Calculated properties

monoclinic Rb2Li2ZrTe4 in C2, neutral rubidium monovacancy (VRb), vs. pure elements, 36 atoms/cell by HSE06 (remark: doubtful: it includes the strain energy of another functional's geometry) -> E_form 3.27 eV
tetragonal Ti2NbCo in P4/mmm by r2SCAN -> volume 15.2 Å³ per atom
hexagonal Ta4NbVN6 in P-6, neutral tantalum monovacancy (v_Ta) (site 1 of 3), vs. pure elements, 36 atoms/cell by PBEsol -> E_form 4.85 eV
hexagonal Ti2Ir3Rh3 in P-6m2, neutral titanium monovacancy (VTi) (site 1 of 2), vs. pure elements, 24 atoms/cell by r2SCAN -> E_form 4.64 eV
tetragonal CaPdAlSi2 in I-4m2, (100) slab, d_slab = 6.1 Å by r2SCAN -> avg. NN distance r_NN 2.549 angstrom, extent of the slab's atomic coordinates along the surface normal 4.424 angstrom, min. internuclear distance 2.345 angstrom
monoclinic TaSn2S4Se2 in Cm by PET-MAD-S 1.6 (machine-learned potential) (remark: doubtful: it includes the strain energy of another functional's geometry) -> heat of formation -0.64 eV per atom
monoclinic PdTe5 in P2/m, (100) slab, d_slab = 20.3 Å by r2SCAN+SOC -> electronic density of states near the Fermi level (within about 0.2 eV) 0.457 states/eV per atom
orthorhombic AgC6F5 in Cmcm, boron replacing carbon (BC) (site 1 of 4), 8.33% B doping by ωB97X -> computed energy of the lowest unoccupied state relative to the highest occupied state 5.885 eV, total magnetization of the cell 1 μ_B, max. atomic spin moment m_s 0.211 μ_B
orthorhombic TaNb5Ga2N2 in Amm2 by PBEsol -> computed energy band gap 0.00 eV
trigonal Hf3ZrC2Sn2 in P3m1 by vdW-DF2 -> electronic density of states near the Fermi level (within about 0.2 eV) 0.396 states/eV per atom
monoclinic NbVP8 in C2 by PBEsol -> volume 16.2 Å³ per atom
K2NiF4-type Ba2ZrO4, vanadium replacing zirconium, 1 in every 5 substituted by PBEsol+SOC -> total magnetization of the cell 1 μ_B, max. atomic spin moment m_s 0.896 μ_B, magnitude of the largest atomic orbital magnetic moment 0.026 μ_B
Pt2Ni3Si2 in C2/m by LDA+SOC -> electronic density of states near the Fermi level (within about 0.4 eV) 0.540 states/eV per atom
Sc3CAs in Cmcm, neutral C vacancy, 30-atom cell by rMS-RPBEl -> electronic density of states near the Fermi level (within about 0.4 eV) 0.720 states/eV per atom
orthorhombic LaNi2GeN in Cmcm, (100) slab, d_slab = 5.5 Å by PBEsol+DMFT -> maximum long-time d-shell magnetic moment in the paramagnetic phase 0.149 μ_B, largest unscreened (instantaneous) d-shell local moment 1.082 μ_B, m*/m_band 1.321
GaAl7As8 in Pmm2 by SevenNet-l3i5 (machine-learned potential) -> heat of formation -0.49 eV per atom
LaCoNiAs2, (100) surface slab, about 8 Å thick, with praseodymium in place of the outermost lanthanum by PBEsol -> electron work function 4.12 eV
trigonal TaMoN2 in P-3m1 by r2SCAN -> volume 10.4 Å³ per atom
monoclinic Ba2InSbSe5 in P2_1, aluminum replacing indium (AlIn), 16.7% Al doping by r2SCAN -> computed largest energy gap near the Fermi level 1.103 eV, computed energy of the lowest unoccupied state relative to the highest occupied state 1.103 eV; vs experimental value: undoped Ba2InSbSe5 (Cmc21): band gap = 1.92 eV (powder)
CaPtSb in Pnma, Si substituting for Sb, 1 in 8 by r2SCAN -> cell parameter a 7.364 angstrom, lattice parameter b 4.564 angstrom, unit-cell edge length c 7.832 angstrom, average distance from the impurity site to the 4 nearest atoms 2.484 angstrom, relative change in mean atomic volume -1.801 %
orthorhombic Gd2S3 in Pnma by TM -> max. atomic spin moment m_s 6.754 μ_B
monoclinic AsP in P2_1/m, two-dimensional crystal, layer count 3 by optB86b-vdW -> computed energy band gap 0.58 eV; vs experimental value: bulk P0.5As0.5 (alloy, Cmce): band gap = 0.26 eV (absorption edge from polarised infrared reflection)
monoclinic Bi2Sb4S3Te6 in Cm, two-dimensional crystal, 1-layer by HSE06+D3 -> electron affinity 4.43 eV
CoNi2InSb in P-6m2, Hg substituting for In, 1 in 6 by r2SCAN (remark: doubtful: the cells may be in different spin or electronic states, so their differences needn't come from the stated change) -> electronic density of states near the Fermi level (within about 0.4 eV) 0.781 states/eV per atom